Computed values

Crystal; Symmetry; System; Theory; Result; expt.
KMgRhF6; P312; -; rev-vdW-DF2; mean atomic volume 15.5 Å³ per atom; -
tetragonal Li3PdH3; P4/mmm, tetragonal; -; DFT-r2SCAN; theoretical energy gap 0.00 eV; -
rhombohedral silicon diselenide; R3, rhombohedral; -; DFT-HSE06; theoretical energy gap 3.41 eV; SiSe2 (phase not stated): band gap 2.4 eV
orthorhombic CaY2Al2; Pmmn, orthorhombic; no spin; DFT-r2SCAN; E_form -0.34 eV/atom; -
D019 ZrNi3; -; -; DFT-r2SCAN; "electrical resistivity due to phonon scattering at 300 K in the direction of highest conductivity, calculated with r²SCAN 16.06 μΩ·cm; resistivity anisotropy ρ_max/ρ_min (r2SCAN) 1.64; electrical resistivity due to phonon scattering at 77 K, calculated with Ziman's formula and the r2SCAN functional 2.74 μΩ·cm; r2SCAN phonon-limited TCR at 300 K 0.375 % per K; Drude mean free time of electrons at 300 K from the r2SCAN functional 39.2 fs; unscreened plasma frequency ωp from the r²SCAN functional 2.40 eV"; -
hexagonal trichloroborane; P63/m, hexagonal; -; DFT-r2SCAN; mean atomic volume 27.8 Å³ per atom; volume 26.21 Å³/atom (diffraction)
monoclinic RaZr4S8; P2/m, monoclinic; -; DFT-r2SCAN; "net transport spin polarization along the majority-spin direction 0.0 %; ωp,min over all directions 0.59 eV; ωp (maximum over directions) 3.29 eV; bulk resistivity times mean free path, ρ0λ 32.8 10⁻¹⁶ Ω m²; resistivity–mean free path product along the most favorable axis 19.9 10⁻¹⁶ Ω m²; ρλ along the worst axis 508.7 10⁻¹⁶ Ω m²"; -
tetragonal Os2AgAu2Al3; P4mm, tetragonal; -; DFT-r2SCAN; mean atomic volume 15.1 Å³ per atom; -
cubic ThRh3; Pm-3m, cubic; -; DFT-PBEsol; E_form -0.68 eV/atom; formation enthalpy -241 kJ/mol (high-temperature direct synthesis calorimetry)
monoclinic NaLuHg2O4; P2/m, monoclinic; -; DFT-r2SCAN; net spin moment 0.00 Bohr magnetons per atom; -
orthorhombic La3P2I; Immm, orthorhombic; -; DFT-r2SCAN; intrinsic resistivity at 300 K 26.7 μΩ·cm; -
ScNbSnB2; P3m1; -; DFT-r2SCAN; mean atomic volume 14.1 Å³ per atom; -
tetragonal Li2HgSiTe4; I-4, tetragonal; -; DFT-HSE06; mean atomic volume 30.9 Å³ per atom; -
trigonal Ba2H3Br; P-3m1, trigonal; -; DFT-HSE06; theoretical direct gap Eg^dir 3.47 eV; -
hexagonal KSnSb; P63mc, hexagonal; -; DFT-r2SCAN; ε_elec from r2SCAN 9.81; -
tetragonal strontium molybdate; -; -; r2SCAN, averaged at 300 K; direction-averaged hole mass 3.55 m_0; -